Task: estimate the TASK result for LuNaSe₂ (No. 166).
Answer: computed minimum direct band gap 4.319 eV

Task: estimate the HSE result for the (11-20) facet of Ga₄HgSb₄Te (No. 160) (6.5 Å thick film).
Answer: computed minimum direct band gap 1.092 eV

Q: What does HSEsol give for the (11-20) facet of Bi₂Sr₃ (No. 164) (14.1 Å thick film)?
A: The computed minimum direct band gap is 0.497 eV.

Task: estimate the HSEsol result for HNSr (No. 62).
Answer: computed minimum direct band gap 3.087 eV

Task: estimate the GGA-PBEsol result for CMgN₂ (No. 166).
Answer: computed minimum direct band gap 4.493 eV

Q: What does HSE give for the (100) facet of F₅Fr₂OV (No. 107) (12.7 Å thick film)?
A: The computed minimum direct band gap is 4.735 eV.

Q: What does HSE give for the (001) facet of barite-type O₄SSr (6.9 Å thick film)?
A: The computed minimum direct band gap is 6.832 eV.

Q: What does HSE give for CdKO₂Rb (No. 107)?
A: The computed minimum direct band gap is 2.992 eV.

Q: What does HSEsol give for BiClF₂ (No. 63)?
A: The computed minimum direct band gap is 4.543 eV.

Task: estimate the HSE result for the (11-20) facet of 2H delafossite CuO₂Y (7.0 Å thick film).
Answer: computed minimum direct band gap 3.441 eV

Q: What does TASK give for the (110) facet of KSe₃Tl (No. 36) (18.0 Å thick film)?
A: The computed minimum direct band gap is 1.455 eV.

Task: estimate the HSE result for the (010) facet of Cd₂IP₃ (No. 15) (13.9 Å thick film).
Answer: computed minimum direct band gap 0.887 eV
Experiment gives bulk Cd2IP3 (Cc) a band gap of 1.83 eV.

Task: estimate the HSE result for the (001) facet of Fe₄Ge₆Hf (No. 121) (13.0 Å thick film).
Answer: computed minimum direct band gap 0.720 eV

Q: What does r2SCAN+D3(BJ) give for S₄Se₂Sn₃ (No. 12)?
A: The computed minimum direct band gap is 1.398 eV.

Q: What does r²SCAN give for Li2BaCaP2 (P-3m1)?
A: The computed minimum direct band gap is 1.368 eV.

Q: What does HSE give for the (010) facet of CdMg₂S₂Se (No. 36) (10.7 Å thick film)?
A: The computed minimum direct band gap is 3.367 eV.